{"compound": "Zn4ReN5", "space_group": "I-4", "method": "HSE06 hybrid DFT", "theoretical E_gap [eV]": 2.5}
{"compound": "Nb15VMn15Si", "space_group": "R3m", "method": "r2SCAN meta-GGA", "theoretical E_gap [eV]": 0.0}
{"compound": "Tl2S (thallous sulfide)", "space_group": "Fd-3m", "method": "HSE06 hybrid DFT", "theoretical E_gap [eV]": 0.8, "expt.": "Tl2S (R-3): band gap 1.2 eV"}
{"compound": "AlSb (aluminium antimonide)", "method": "HSE06 hybrid DFT", "theoretical E_gap [eV]": 1.8, "expt.": "band gap 1.62 eV (zincblende)"}
{"compound": "Ca3HfSnO7", "space_group": "Cc", "method": "HSE06 hybrid DFT", "theoretical E_gap [eV]": 5.1}
{"compound": "LiHf4Ta14Re16Bi4", "space_group": "P4/mmm", "method": "r2SCAN meta-GGA", "theoretical E_gap [eV]": 0.0}
{"compound": "Ga15TiSn7IrO40", "space_group": "P1", "method": "r²SCANh", "theoretical E_gap [eV]": 1.7}
{"compound": "Rb3La2AuS4", "space_group": "P2/m", "method": "HSE06 hybrid DFT", "theoretical E_gap [eV]": 1.3}
{"compound": "TaV4S8", "space_group": "Cm", "method": "HSE06 hybrid DFT", "theoretical E_gap [eV]": 0.9}
{"compound": "KTlMgSnO4", "space_group": "R3c", "method": "r2SCAN meta-GGA", "theoretical E_gap [eV]": 3.2}
{"compound": "NaCu2Sn", "space_group": "P-3m1", "method": "r²SCAN+rVV10", "theoretical E_gap [eV]": 0.0}
{"compound": "Ni3Mn2Mo3N8", "space_group": "Cm", "method": "r2SCAN meta-GGA", "theoretical E_gap [eV]": 0.0}
{"compound": "zinc orthosilicate-II", "method": "evGW0", "theoretical E_gap [eV]": 6.1, "expt.": "Zn2SiO4 (willemite, R-3): band gap 5.4 eV"}
{"compound": "InAl3P4", "space_group": "P63mc", "method": "HSE06 hybrid DFT", "theoretical E_gap [eV]": 2.3}
{"compound": "LaCo2AsN", "space_group": "Cmcm", "method": "r2SCAN meta-GGA", "theoretical E_gap [eV]": 0.0, "expt.": "band gap 0 eV (metallic, no gap)"}
{"compound": "AgMgGaSe3", "space_group": "Cm", "method": "HSE06 hybrid DFT", "theoretical E_gap [eV]": 1.3}
{"compound": "V3(BO3)2", "space_group": "R-3", "method": "HSE06 hybrid DFT", "theoretical E_gap [eV]": 3.9}
{"compound": "Ca3Pb2As2Se2", "space_group": "P-3m1", "method": "r²SCAN+rVV10", "theoretical E_gap [eV]": 0.7}
{"compound": "ScHfBi2", "space_group": "P-3m1", "method": "r²SCAN+rVV10", "theoretical E_gap [eV]": 0.0}
{"compound": "Ca2LaCd2Ge2O8(AsO4)", "space_group": "Ibca", "method": "r2SCAN meta-GGA", "theoretical E_gap [eV]": 2.9}
{"compound": "Lu16Ti15TeO56", "space_group": "R-3m", "method": "HSE06 hybrid DFT", "theoretical E_gap [eV]": 2.2}
{"compound": "In2AsSe", "space_group": "P-3m1", "method": "HSE06 hybrid DFT", "theoretical E_gap [eV]": 0.4}
{"compound": "Cd7I12", "space_group": "P2/m", "method": "HSE06 hybrid DFT", "theoretical E_gap [eV]": 2.4}
{"compound": "BiCuP2Se6", "space_group": "P-31c", "method": "HSE06+D3", "theoretical E_gap [eV]": 1.8, "expt.": "band gap 1.2 eV (powder, 295 K, diffuse reflectance)"}
{"compound": "MnAl", "space_group": "P4/nmm", "method": "r2SCAN meta-GGA", "theoretical E_gap [eV]": 0.0}
{"compound": "Ni6Ge2B", "space_group": "P-62m", "method": "r2SCAN meta-GGA", "theoretical E_gap [eV]": 0.0}
{"compound": "Bi4HgW3O16", "space_group": "Cc", "method": "HSE06 hybrid DFT", "theoretical E_gap [eV]": 3.4}
{"compound": "Ba5TaMo4O9F21", "space_group": "P1", "method": "r2SCAN meta-GGA", "theoretical E_gap [eV]": 3.8}
{"compound": "Be8Ge8BiP15", "space_group": "P1", "method": "r²SCANh", "theoretical E_gap [eV]": 0.6}
{"compound": "ZrBe2C2", "space_group": "P-3m1", "method": "HSE06 hybrid DFT", "theoretical E_gap [eV]": 0.0}
{"compound": "Sr2MnSi2O7", "space_group": "P-421m", "method": "r²SCAN+U", "theoretical E_gap [eV]": 3.4}
{"compound": "SnGeSiO6", "space_group": "P42nm", "method": "HSE06 hybrid DFT", "theoretical E_gap [eV]": 4.1}